DFT results

compound  space group  case  measured  functional  remark  result
RbCuCl3  I4/mcm  -  RbCuCl3 (Pbcn): volume = 25.63 Å³/atom (diffraction)  r2SCAN  -  volume 24.6 Å³/atom
ScRe  P4/nmm  no spin  -  r2SCAN  -  volume 19.4 Å³/atom
Ta3Na2Se9  Pm  without spin polarization  -  r2SCAN  -  energy of formation -0.87 eV/atom
YCN2I  P2_1/m  -  -  r²SCAN+rVV10  -  energy of formation -1.09 eV/atom
NaWF6  C2/m  -  -  r²SCAN+U  -  density 4.00 g/cm³; energy above competing phases -33 meV/atom
Tc3Cr3La5O18  Cm  -  -  r2SCAN  -  density 6.63 g/cm³; energy above competing phases 22 meV/atom; cohesive energy 6.26 eV/atom
NaBrF2  I-4m2  -  -  PBE  -  net moment 0.00 μB/atom
rubidium manganese trichloride  Imma  -  RbMnCl3 (phase not stated): ordered moment = 4.2 μB (for Mn, 4.2 K, from (102) magnetic line, neutron diffraction)  r²SCAN+U  -  largest atomic moment 4.48 μB; magnetisation 0.00 T; lead of parallel spins over the best other order -26 meV per magnetic atom
scheelite-type yttrium chromate(V)  -  -  -  r2SCAN  the magnetic order is undecided  net moment 0.17 μB/atom
Pb2C2O4Cl2  C2/m  -  -  r²SCAN+rVV10  -  bulk modulus 50 GPa
LiKS  P4/nmm  -  -  PBE  -  volume 21.9 Å³/atom
sodium ferrate  Cmcm  -  -  r²SCAN+U  -  net moment 0.00 μB/atom
AgFeBr4  P-42c  -  -  r²SCAN+U+rVV10  -  largest altermagnetic splitting 0.38 eV; mean altermagnetic splitting 0.052 eV; lead of the best altermagnetic order over the best other 1.3 meV per magnetic atom
CuY2KSe4  Cmcm  -  -  r²SCAN+rVV10  -  energy of formation -1.77 eV/atom
LiNi2F5  I41/amd  -  -  r2SCAN  -  net moment 0.00 μB/atom
Rb4N8Br2  Amm2  -  -  r²SCAN+rVV10  -  energy of formation -0.64 eV/atom
Cs3Cd8Sn  I-4m2  -  -  r2SCAN  -  calculated band gap 0.00 eV
Ac2HAsO2  Imm2  -  -  r2SCAN  -  net moment 0.00 μB/atom
SnThAc2S3  Cc  -  -  r²SCAN+rVV10  -  volume 27.3 Å³/atom
HgIBr  P21  -  -  r²SCAN+D4  -  density 6.09 g/cm³; energy above competing phases 8 meV/atom
Sn3In6Os2K  P6/mmm  -  -  r2SCAN  -  calculated band gap 0.00 eV
Rb2SF6  C2/m  -  -  diffusion Monte Carlo on cohesion (with LDA's fixed nodes)  -  cohesive energy by diffusion Monte Carlo 3.27 eV per atom
BiSrO2I  Cmcm  -  -  r²SCANh  -  calculated band gap 3.97 eV
Co2Na3S2Cl3  I4/mmm  -  -  r²SCAN+rVV10  the magnetic order is undecided  largest atomic moment 0.66 μB; magnetisation 0.08 T; size of the spin polarisation at Fermi level 44 %; lead of parallel spins over the best other order 0.0 meV per magnetic atom
Na5SbS4  Cmc2_1  -  -  r2SCAN  -  calculated band gap 2.81 eV
Hf3GeO8  I-42m  -  -  PBE  -  volume 11.1 Å³/atom
HgPd  Pnma  -  -  r2SCAN  -  net moment 0.00 μB/atom
beta-nickel(II) pyrophosphate  -  -  -  r²SCAN+rVV10  -  net moment 0.00 μB/atom
SnRbSb  P6_3mc  -  -  HSE06  -  calculated band gap 0.67 eV
OsLaO4  P2/c  -  -  r2SCAN  -  volume 13.6 Å³/atom
BiY3O4Br4  P4mm  -  -  r²SCAN+rVV10  -  volume 20.2 Å³/atom
rock-salt tin(II) telluride  Fm-3m  -  formation enthalpy = -0.318 eV/atom (298 K)  r2SCAN  -  energy of formation -0.26 eV/atom